DFT (PBE) predicts that TiCo3Al2 [Pmma] has an E_f of -0.57 eV/atom.
DFT (PBE) gives InGaAl2O6 [Cm, No. 8] (remark: doubtful: it includes the strain energy of another functional's geometry) an E_f of -2.27 eV/atom.
DFT (r2SCAN) gives Rh2SbSe8 [P-1, No. 2] (remark: doubtful: it includes the strain energy of another functional's geometry) an E_f of -0.26 eV/atom.
DFT (r2SCAN) predicts that Ta2WMo2 [Fmmm, No. 69] has an E_f of -0.06 eV/atom.
PET-OMat-S+D3(BJ) (machine-learned potential) predicts that Cd3HgSTeSe2 [Cm, No. 8] has an E_f of -0.42 eV/atom.
DFT (r2SCAN) gives TaNbCN [I-4m2, No. 119] an E_f of -0.90 eV/atom.
SevenNet-l3i5 (machine-learned potential) gives Mg4ZnO5 [R-3m, No. 166] an E_f of -2.42 eV/atom.
DFT (LDA) gives LiMg2Ag3 [P-3m1, No. 164] an E_f of -0.26 eV/atom.
DFT (PBEsol) predicts that In3NAsSb [P3m1, No. 156] (remark: doubtful: it includes the strain energy of another functional's geometry) has an E_f of 0.17 eV/atom.
DFT (r2SCAN) gives Na2Se3 [Cmc21, No. 36] an E_f of -0.78 eV/atom.
DFT (LDA) gives Si2SeS3 [Cm] (remark: doubtful: it includes the strain energy of another functional's geometry) an E_f of -0.63 eV/atom.
DFT (PBEsol) predicts that Cu3Al [Pmmn] has an E_f of -0.20 eV/atom. Measurements on Cu3Al (phase not stated) find a formation enthalpy of -16.8 kcal/mol, or -0.182 eV/atom (298 K).
WC gives ScBiSb2Se3Te3 [Pm] (remark: doubtful: it includes the strain energy of another functional's geometry) an E_f of -0.49 eV/atom.
PET-MAD-S 1.6 (machine-learned potential) gives Y2ScInN4 [R3m, No. 160] an E_f of -1.52 eV/atom.
DFT (PBE) predicts that Sr2TiSnO6 [Fm-3m, No. 225] has an E_f of -2.67 eV/atom.
PBE+D3 gives tetragonal SrSi2 (remark: doubtful: it includes the strain energy of another functional's geometry) an E_f of -0.35 eV/atom. When SrSi2 (I41/amd) is measured, the formation enthalpy is -120.9 kJ/mol (298 K, Knudsen effusion mass spectrometry and weight loss).
PET-OMAD-S (machine-learned potential) predicts that Y2Al2GeSi [C2/m] has an E_f of -0.70 eV/atom.
DFT (PBEsol) gives TiSi4C5 [R3m, No. 160] an E_f of -0.19 eV/atom.
DFT (PBEsol) predicts that In2Ga3As5 [C2, No. 5] has an E_f of -0.26 eV/atom.
DFT (PBE) predicts that Pb2HfTiO6 [I4/m] has an E_f of -2.45 eV/atom.
DFT (r2SCAN) gives In5Al2As5Sb2 [R3m] an E_f of -0.36 eV/atom.
DFT (PBEsol) gives Ag3Cr3Se2STe3 [Cm, No. 8] (remark: doubtful: it includes the strain energy of another functional's geometry) an E_f of -0.19 eV/atom.
DFT (PBE) gives TiMoN2 [P-3m1, No. 164] (remark: doubtful: it includes the strain energy of another functional's geometry) an E_f of -0.98 eV/atom.
DFT (LDA) predicts that GaAlSb2 [R3m, No. 160] has an E_f of -0.12 eV/atom.